compound & symmetry & system & experiment & functional & result \\
\hline
Pd5Al3 & Pbam & +3% biaxial strain in the (010) plane & Pd5Al3 (Pbam): a = 5.35, b = 10.41, c = 4.03 Å (diffraction, on the paper's own axes); unstrained Pd5Al3 (Pbam): density = 9.073 g/cm³ (X-ray) & GGA-PBEsol & unit-cell edge length a 5.518 Å; length of lattice vector b 10.19 Å; lattice parameter c 4.136 Å; density 8.756 g/cm³; mean nearest-neighbour (NN) spacing 2.531 Å; shortest Pd–X distance (X in the first shell) 2.457 Å \\
cubic Sc2ZnO4 & Fd-3m, No. 227 & - & - & GGA-PBE & unit-cell edge length a 8.819 Å; density 4.247 g/cm³; mean nearest-neighbour (NN) spacing 2.072 Å \\
rhombohedral PbZrO3 & R3m & - & PbZrO3 (Pbam): density = 8.3 g/cm³ & GGA-PBE & unit-cell edge length a 5.935 Å; lattice parameter c 7.407 Å; density 7.638 g/cm³; mean nearest-neighbour (NN) spacing 2.124 Å \\
monoclinic Hf2Ni2GeSi3 & Pm, No. 6 & - & - & GGA-PBEsol & unit-cell edge length a 6.010 Å; length of lattice vector b 2.952 Å; lattice parameter c 6.701 Å; density 8.817 g/cm³; mean nearest-neighbour (NN) spacing 2.435 Å; β (conventional cell) 90.26 degrees \\
orthorhombic Ni6OF11 & Amm2, No. 38 & - & - & PBE+U & unit-cell edge length a 9.283 Å; length of lattice vector b 6.693 Å; lattice parameter c 6.646 Å \\
cubic Bi2O3 (bismuth trioxide) & Fd-3m, No. 227 & - & Bi2O3 (bismite, P21/c): density = 9 g/cm³ & r²SCAN+D3(BJ) & unit-cell edge length a 11.19 Å; density 8.847 g/cm³; mean nearest-neighbour (NN) spacing 2.117 Å \\
Ba3B6Ge2O16 & P-1 & -1% biaxial strain in the (001) plane & - & GGA-PBEsol & unit-cell edge length a 5.046 Å; length of lattice vector b 7.569 Å; lattice parameter c 8.667 Å; density 4.624 g/cm³; mean nearest-neighbour (NN) spacing 1.597 Å; shortest O–X distance (X in the first shell) 1.340 Å \\
Au2AgSn & P-6m2 & +0.8% biaxial strain in the (0001) plane & - & r2SCAN meta-GGA & unit-cell edge length a 4.293 Å; lattice parameter c 5.500 Å; density 11.74 g/cm³; mean nearest-neighbour (NN) spacing 2.775 Å; shortest Sn–X distance (X in the first shell) 2.843 Å; longest Sn–neighbour distance in the first coordination sphere 2.843 Å \\
Ti2CN & R-3m & +2.4% uniaxial strain along [1-100] & - & GGA-PBE & unit-cell edge length a 3.083 Å; lattice parameter c 14.82 Å; density 5.044 g/cm³; mean nearest-neighbour (NN) spacing 2.144 Å; shortest Ti–X distance (X in the first shell) 2.143 Å; longest Ti–neighbour distance in the first coordination sphere 2.189 Å \\
Nb2C & P-3m1 & -1% biaxial strain in the (0001) plane & unstrained Nb2C (Mo2C type, P-3m1): a = 3.122, c = 4.964 Å, density = 7.85 g/cm³ (x-ray) & GGA-PBEsol & unit-cell edge length a 3.079 Å; lattice parameter c 4.977 Å; density 8.039 g/cm³; mean nearest-neighbour (NN) spacing 2.172 Å; shortest C–X distance (X in the first shell) 2.172 Å; longest C–neighbour distance in the first coordination sphere 2.172 Å \\
orthorhombic NaCr4Bi12 & Immm, No. 71 & - & - & GGA-PBE & unit-cell edge length a 9.982 Å; length of lattice vector b 9.999 Å; lattice parameter c 10.00 Å \\
trigonal Si4Ge3Sn & P3m1, No. 156 & - & - & GGA-PBEsol & unit-cell edge length a 3.980 Å; lattice parameter c 13.15 Å; density 4.132 g/cm³; mean nearest-neighbour (NN) spacing 2.416 Å \\